trigonal Nb₃Se₂Te₄ (P3m1, trigonal) by BEEF-vdW → volume 27 Å³ per atom
tetragonal lithium fluoride (LiF) (I4/mmm, tetragonal) by r2SCAN+rVV10 (remark: doubtful: two programs disagree under rVV10) → volume 10 Å³ per atom; vs experiment: LiF (Fm-3m): volume = 8.17 Å³/atom (diffraction)
Al5P4Sb (I-4) by DFT-PBEsol → volume 22 Å³ per atom
anti-K2NiF4-type Ca₄Sb₂O by DFT-PBEsol → volume 25 Å³ per atom; vs experiment: volume = 25.53 Å³/atom (diffraction)
LaAgInGa2 (Imm2) by MS0 → volume 22 Å³ per atom
In3AlPAs3 (Pmm2), at 2 GPa by DFT-HSE06 → volume 26 Å³ per atom
rhombohedral ordered InP₀.₅Sb₀.₅ (R3m, rhombohedral), at 1.5 GPa by r2SCAN+SOC → volume 29 Å³ per atom
rhombohedral Sb₂Se₂Te (R-3m, rhombohedral), at 1.5 GPa by r2SCAN+D3(BJ) → volume 28 Å³ per atom; vs experiment: Sb2Se2Te (R3m) at ambient pressure: volume = 28.79 Å³/atom (diffraction)
orthorhombic Rb₂P₅N (Fmmm, orthorhombic) by DFT (LDA) → volume 28 Å³ per atom
orthorhombic ordered Zr₀.₅Ti₃.₅CN (Imm2, orthorhombic) by DFT-PBEsol → volume 13 Å³ per atom
orthorhombic fluorine (F) (Fmmm, orthorhombic), at 2 GPa by HSE06+D3(BJ) → volume 14 Å³ per atom
rhombohedral sodium gallate (NaGaO₂) (R-3m, rhombohedral) by DFT-r2SCAN → volume 12 Å³ per atom; vs experiment: NaGaO2 (Pna21): volume = 13.12 Å³/atom (diffraction)
rhombohedral ordered Hg₀.₄Zn₀.₆Se₀.₂Te₀.₈ (R3m, rhombohedral) by DFT-r2SCAN → volume 30 Å³ per atom
trigonal SrSWO₆ (P3, trigonal) by DFT-HSE06 → volume 15 Å³ per atom
Sr3SSe2 (P-3m1), +0.5% uniaxial strain along [1-100] by DFT-HSE06 → volume 30 Å³ per atom
tetragonal TiAu₂ (I4/mmm, tetragonal), +0.8% uniaxial strain along [100] by DFT-r2SCAN → volume 17 Å³ per atom; vs experiment: unstrained TiAu2 (I4/mmm): volume = 16.74 Å³/atom (diffraction)
orthorhombic Pb₃CdSn₂S₆ (Amm2, orthorhombic) by DFT-HSE06 → volume 25 Å³ per atom
monoclinic Ca₂NbO₃ (C2/m, monoclinic) by DFT-PBEsol → volume 12 Å³ per atom
rhombohedral ordered Ge₃.₅Si₁.₅C₂ (R3m, rhombohedral) by rev-vdW-DF2 → volume 16 Å³ per atom
trigonal ordered Cs₀.₅Na₀.₅AgSe (P-3m1, trigonal) by MS-PBEl → volume 28 Å³ per atom
tetragonal K₂CaCdSb₂ (P-4m2, tetragonal), +2.4% uniaxial strain along [100] by PET-MAD-S 1.6 (machine-learned potential) → volume 35 Å³ per atom
tetragonal CdSc₂Ag (P4/mmm, tetragonal) by PET-OMat-S (machine-learned potential) → volume 21 Å³ per atom
tetragonal CaLi₂Zn₂ (I4/mmm, tetragonal) by AM05 → volume 20 Å³ per atom
hexagonal ordered ScSe₀.₅S₀.₅ (P6₃/mmc, hexagonal) by optB88-vdW → volume 19 Å³ per atom